Hf2Zr4C3N3 (Cm) by r²SCAN → density of states within about 0.4 eV of the Fermi level 0.243 states/eV per atom
Ti2SiGeO8 (Imm2, #44), -2% biaxial strain in the (001) plane by PET-OMat-S (machine-learned potential) → energy relative to the unstrained cell 8.459 meV/atom, mean in-plane stress, positive in tension -7.198 GPa
cubic rubidium lead iodide by GGA-PBE → volume 52.1 Å³/atom
SnZrSe2Te2, two-dimensional crystal, +1.5% biaxial strain in its plane by MACE-MPA-0 (machine-learned potential) → energy relative to the unstrained cell 3.755 meV/atom, mean in-plane stress, positive in tension 0.834 N/m
InCo6AlN2 (P4/mmm, #123) by PET-OMat-S (machine-learned potential) → formation energy -0.18 eV/atom
Cd3ZnPbSeTe4 (C222) by r²SCAN → computed smallest direct gap 1.079 eV
Mo3NbS7Se (P3m1, #156), at 8 GPa by PBE+D3(BJ) → lattice constant a 3.133 Å, lattice constant c 22.72 Å, density 5.883 g/cm³, mean distance to the nearest neighbour 2.399 Å, shortest distance from Se to its first shell of neighbours 2.500 Å, longest distance from Se to its first shell of neighbours 2.500 Å
Mn2SSe (P-6m2, #187) by PET-OMat-S (machine-learned potential) → volume 16.4 Å³/atom
Fe2CoNi (R3m) by EAM (force field) → bulk modulus 139 GPa
cubic strontium titanate (Pm-3m, #221) by HSE → computed smallest direct gap 3.512 eV [experimental value: smallest direct gap 3.75 eV (cubic perovskite)]
TaLi2SbO6 (R-3, #148) by SevenNet-0 (machine-learned potential) → bulk modulus 138 GPa
WMoO6 (P4mm, #99) by GGA-PBEsol → volume 13.9 Å³/atom
Ti2ZnMnO6 (R3, #146), +2.25% shear strain between [1-100] and [11-20] by GGA-PBE → mean distance to the nearest neighbour 1.926 Å, shortest distance from Ti to its first shell of neighbours 1.884 Å, longest distance from Ti to its first shell of neighbours 2.124 Å
NbZr2N3 (P-3m1, #164) by PET-OMat-S (machine-learned potential) → formation energy -1.53 eV/atom
AlB2-type titanium diboride by SCAN → density of states within about 0.2 eV of the Fermi level 0.124 states/eV per atom
Zn5Mg3S8 (Pm, #6) by HSE06@PBE → computed band gap 3.69 eV
HgNiAsBr (P3m1, #156) by SevenNet-l3i5 (machine-learned potential) (remark: doubtful: it relaxed to a cell whose proportions differ from the given one's by over 8%) → volume 23.5 Å³/atom
AlNi6Au (P4/mmm, #123) by GGA-PBE → magnetic moment 0.23 μB/atom
silver chromium disulfide (R3m, #160), -0.75% uniaxial strain along [1-100] by GGA-PBE → largest spin moment on one atom 3.211 μB [experimental value: unstrained AgCrS2 (R3m): ordered moment 2.66 μB (for Cr, 1.5 K, neutron powder diffraction)]
PtSTe (F-43m, #216) by r²SCAN → Poisson's ratio (Hill average) 0.287, longitudinal speed of sound in a polycrystal 3.288 km/s, transverse speed of sound in a polycrystal 1.797 km/s, elastic Debye temperature 203.6 K
wurtzite GaN (P63mc) by GGA-PBE → volume 11.8 Å³/atom [experimental value: volume 11.52 Å³/atom (diffraction)]
orthorhombic nickel monosilicide (Pnma, #62), +2% biaxial strain in the (001) plane by GGA-PBE → lattice constant a 5.295 Å, lattice constant b 3.425 Å, lattice constant c 5.510 Å, density 5.768 g/cm³, mean distance to the nearest neighbour 2.304 Å, shortest distance from Si to its first shell of neighbours 2.304 Å [experimental value: NiSi (Pnma): a = 5.182, b = 3.334, c = 5.619 Å (powder X-ray diffraction, on the paper's own axes); unstrained NiSi (Pnma): density 5.99 g/cm³]
AlGa2NAs2 (Cm, #8) by r²SCAN → computed band gap 0.00 eV
CrNbCN (P3m1, #156), on the lattice of NbMoCN by GGA-PBE (remark: doubtful) → mean distance to the nearest neighbour 2.166 Å, mean distance from the Cr site to its 6 nearest neighbours 2.154 Å
Cs3IBr2 (P-6m2, #187) by PET-MAD-S 1.6 (machine-learned potential) → formation energy -2.03 eV/atom
Ir2VRuSi8 (P2/m, #10), at 2.5 GPa by GGA-PBE → volume 14.8 Å³/atom
AgWK2Br6 (Fm-3m, #225), at 4 GPa by LAK → density of states within about 0.2 eV of the Fermi level 1.102 states/eV per atom
ScGe2TaO6 (Fm-3m, #225), at 1.5 GPa by TPSS → volume 12.8 Å³/atom
Ca3AsSb (Pm-3m, #221), -2.4% uniaxial strain along [110] by PBE+D3(BJ) → energy relative to the unstrained cell 3.038 meV/atom, uniaxial stress, positive in tension -1.273 GPa
nickel by EAM (force field) → longitudinal speed of sound in a polycrystal 5.729 km/s, transverse speed of sound in a polycrystal 3.092 km/s, elastic Debye temperature 463.4 K [experimental value: longitudinal speed of sound 5.81 km/s (298 K), transverse speed of sound 3 km/s (polycrystal, 295 K), Debye temperature 375 K (fcc, mean value)]
Mo2W2S7Se (P3m1, #156), -2% biaxial strain in the (0001) plane by r²SCAN → computed band gap 0.82 eV
indium phosphide, +0.5% biaxial strain in the (001) plane by MACE-MPA-0 (machine-learned potential) → volume 26.8 Å³/atom [experimental value: unstrained InP (F-43m): volume 25.03 Å³/atom (diffraction)]